DFT results

HSE12s gives the Sr-Zr-Co compound SrZrCo₂ in P4/mmm, No. 123 (remark: doubtful) a volume per atom of 21.9 Å³/atom.
r²SCAN+SOC predicts that the V-Zn compound V₃Zn in P4/mmm, No. 123 has a volume per atom of 13.4 Å³/atom.
rVV10 predicts that Hf₂SnSTeSe₄ in P1, No. 1 has a volume per atom of 27.2 Å³/atom.
r²SCAN predicts that the Ti-Ta-Nb-Ru compound TiTaNbRu₃ in P4mm, No. 99 has a volume per atom of 15.4 Å³/atom.
GFN1-xTB (tight binding) gives InAl₂P₃ (indium aluminum phosphide) in Imm2, No. 44 (+2.4% (001) biaxial strain) a volume per atom of 23.4 Å³/atom.
PBEsol gives the Yb-Pd-Li compound YbPdLi₄ in F4̄3m, No. 216 a volume per atom of 17.4 Å³/atom.
r²SCAN+SOC predicts that PdAuCuSn2 in P3m1 has a volume per atom of 18.8 Å³/atom.
MACE-MPA-0 (machine-learned potential) predicts that Sr₄SbPBr₂ in I4̄m2, No. 119 (P = 2 GPa) has a volume per atom of 32.6 Å³/atom.
r²SCAN+D3(BJ) predicts that In₃GaSe₄ (indium gallium selenide) in R3m, No. 160 (-0.8% strain applied along the [112̄0] axis) has a volume per atom of 28.2 Å³/atom.
SOGGA predicts that MgLa₂N₂ (magnesium lanthanum nitride) in I4/mmm, No. 139 has a volume per atom of 18.7 Å³/atom.
PET-OMat-S+D3(BJ) (machine-learned potential) gives In4AlSb5 in I-4m2 a volume per atom of 33.8 Å³/atom.
N12 gives pyrite-type PtBi₂ a volume per atom of 25.6 Å³/atom. Experimentally, it has a volume of 25.08 Å³/atom (diffraction).
PBEsol predicts that ZrMo2O8 in C2/c (-1.5% uniaxial strain along [001]) has a volume per atom of 12.8 Å³/atom. Experimentally, unstrained ZrMo2O8 (C2/c) has a volume of 13.00 Å³/atom (diffraction).
PET-OMat-S+D3(BJ) (machine-learned potential) gives Li₄CuNBrCl in Imm2, No. 44 (+1% (010) biaxial strain) a volume per atom of 15.7 Å³/atom.
r²SCAN+rVV10 predicts that Sn2PtS3Se3 in Cm (+1% biaxial strain in the (001) plane) has a volume per atom of 23.4 Å³/atom.
PET-OMat-S (machine-learned potential) gives MgCdB4C4 in P2/m a volume per atom of 10.3 Å³/atom.